First-principles data

DFT-PBE gives TaNb$_{4}$C$_{5}$ (space group R-3m, no. 166) ((0001) plane strained biaxially by +4.5%) (remark: doubtful: the k-mesh, or the interpolation on it, may be too coarse) an average DOS within approximately ±0.2 eV of the Fermi level of 0.415 states/eV per atom.
rigid-ion Morse (force field) predicts that Si$_{2}$GeO$_{6}$ (space group C222, no. 21) has a V/N of 15 Å³/atom.
DFT-PBE gives sphalerite-type cadmium selenide ((111) plane strained biaxially by +1.5%) a calculated band gap E$_{g}$ of 0.5 eV. When unstrained CdSe (sphalerite, F-43m) is measured, the band gap is 1.7 eV (300 K, direct).
PET-OMAD-S (machine-learned potential) predicts that BaSrCaMgSi$_{2}$O$_{8}$ (space group P3m1, no. 156) (uniaxial strain ε = +3% along [0001]) has a V/N of 13 Å³/atom.
BLYP predicts that Ti$_{2}$Si$_{3}$C$_{5}$ (space group P3m1, no. 156) has a calculated band gap E$_{g}$ of 1.3 eV.
DFT-PBEsol gives CdZn4O5 (space group Cm) (-0.8% biaxial strain in the (001) plane) (remark: doubtful: the gap is so narrow that the bands may be inverted) a m$_{h}$* (harmonic average over directions) of 0.177 m₀.
DFT-PBEsol predicts that WCr$_{3}$N$_{4}$ (space group P-6m2, no. 187) ((11-20) plane strained biaxially by -0.8%) (remark: doubtful) has a calculated band gap E$_{g}$ of 0.0 eV.
DFT-PBE gives Sn$_{3}$SiGe$_{4}$ (space group Cm, no. 8) a min. Sn–1NN distance of 2.607 Å and a longest Sn–neighbour distance in the first coordination sphere of 2.807 Å.
PET-MAD-S 1.6 (machine-learned potential) predicts that AlAg (space group C2/m, no. 12) ((100) plane strained biaxially by +0.5%) has a V/N of 16 Å³/atom. In experiments on unstrained AlAg (R-3m), the volume is 17.18 Å³/atom (diffraction).
DFT-PBEsol predicts that Hf$_{2}$Si$_{3}$C$_{5}$ (space group R3m, no. 160) has a V/N of 13 Å³/atom.
B3LYP gives In2AlPAs2 (space group Cm) (+1.6% uniaxial strain along [010]) a calculated band gap E$_{g}$ of 2.0 eV.
MS2 predicts that A15 V$_{3}$Sb (remark: doubtful) has an average DOS within approximately ±0.2 eV of the Fermi level of 0.443 states/eV per atom.
HSE03 predicts that NaCrSe$_{2}$ (space group C2/m, no. 12) (remark: not the ground state) has a calculated band gap E$_{g}$ of 1.2 eV.
MACE-MPA-0 (machine-learned potential) predicts that InGaSc2N4 (space group Pm) has a V/N of 14 Å³/atom.
DFT-PBEsol gives cubic PbTiO3 (space group Pm-3m) (started as Pm-3m) a formation energy from the elements of -2.4 eV per atom. Experiment gives PbTiO3 (P4mm) a formation enthalpy of -1191 kJ/mol (single crystal, 298 K, Knudsen effusion mass spectrometry with DSC heat capacities).
WC predicts that GaAl3O6 (space group R3) (remark: doubtful: it includes the strain energy of another functional's geometry) has a formation energy from the elements of -2.8 eV per atom.
DFT-r2SCAN predicts that V$_{2}$SeO$_{4}$F$_{2}$ (space group Imma, no. 74) has a maximum local spin moment of 1.860 μ_B.
PBE+D3(BJ) gives Fe$_{2}$Ta$_{4}$S$_{5}$Se$_{5}$ (space group Cm, no. 8) (ferromagnetic order) a formation energy from the elements of -0.8 eV per atom.
DFT-PBEsol gives TaNbAl$_{6}$ (space group C2/m, no. 12) (pressurized to 4 GPa) an average DOS within approximately ±0.2 eV of the Fermi level of 0.130 states/eV per atom.
DFT (LDA) predicts that PrN (space group Fm-3m) (+0.5% biaxial strain in the (001) plane) has a magnetization M of 0.9 μB per atom.
DFT-PBEsol gives dipotassium tungstate (space group C2/m, no. 12) (pressurized to 3 GPa) a length of lattice vector a of 12.09 Å, a unit-cell parameter b of 5.873 Å, a lattice constant c of 7.235 Å, a volumetric mass density of 4.612 g/cc, an average nearest-neighbour interatomic distance of 2.017 Å and a min. O–1NN distance of 1.785 Å. When K2WO4 (C2/m) is measured, a = 12.39, b = 6.105, c = 7.56 Å (crystal structure determination, on the paper's own axes). When K2WO4 (monoclinic, C2/m) at ambient pressure is measured, the density is 4.208 g/cm³.
DFT-PBE gives WMoSe$_{4}$ (space group Pmma, no. 51) ((001) plane strained biaxially by +1%, remaining dimensions unchanged) a calculated minimum direct energy gap of 1.136 eV. As measured, unstrained WMoSe4 (alloy, P63/mmc) has a smallest direct gap of 1.56 eV (optical absorption at room temperature).
DFT-PBEsol predicts that HfZr$_{3}$O$_{8}$ (space group Pmm2, no. 25) ((001) plane strained biaxially by -3%, remaining dimensions unchanged) has a m$_{h}$* (harmonic average over directions) of 1.032 m₀, a strain energy E$_{s}$ of 41.52 meV/atom and an average of the two in-plane principal stresses (tension taken as positive) of -20.92 GPa.
DFT-PBE predicts that GeSnSeTe (space group P4/mmm, no. 123) has a V/N of 28 Å³/atom.
PW91 predicts that Ge$_{2}$SSe (space group Pmc2$_{1}$, no. 26) (remark: doubtful: it includes the strain energy of another functional's geometry) has a relative energy vs. Pmn21 ordering of -0.093 meV/atom.
vdW-DF2 gives Rh$_{2}$CdSn (space group Fm-3m, no. 225) (pressurized to 2.5 GPa) an average DOS within approximately ±0.2 eV of the Fermi level of 0.697 states/eV per atom and an average electron speed at the Fermi level of 3.602 10⁵ m/s.
DFT-PBEsol predicts that LaSc$_{2}$S$_{4}$Br (space group P4/mmm, no. 123) has a bulk modulus B of 57 GPa.
r2SCAN+rVV10 predicts that Sn$_{2}$S$_{3}$Se (space group Cm, no. 8) (pressurized to 6 GPa) (remark: doubtful) has a m$_{h}$* (harmonic average over directions) of 0.709 m₀.
DFT-PBE gives GaAlN$_{2}$ (space group Pmn2$_{1}$, no. 31) ((001) plane strained biaxially by +1.6%) a m$_{h}$* (harmonic average over directions) of 0.557 m₀, a strain energy E$_{s}$ of 7.144 meV/atom and an average of the two in-plane principal stresses (tension taken as positive) of 6.399 GPa.
PBE+SOC predicts that Sr$_{2}$ZrSnO$_{6}$ (space group I4/m, no. 87) has an electron band mass of 0.52 m₀.
PW91 gives InGa2P3 (space group Cmc21) an electron band mass of 0.08 m₀.
DFT-PBEsol predicts that spinel CuCr$_{2}$Se$_{4}$ (ε = +1.6% along [001], all other strain components zero) has an average DOS within approximately ±0.4 eV of the Fermi level of 0.352 states/eV per atom, a spin polarization near E$_{F}$ of 66.67 %, a maximum local spin moment of 2.778 μ_B, a strain energy E$_{s}$ of 1.830 meV/atom and a uniaxial normal stress (compression negative) of 1.988 GPa. Measurements on unstrained CuCr2Se4 (Fd-3m) find an ordered moment of 2.64 μB (single crystal, for Cr, polarized neutron diffraction).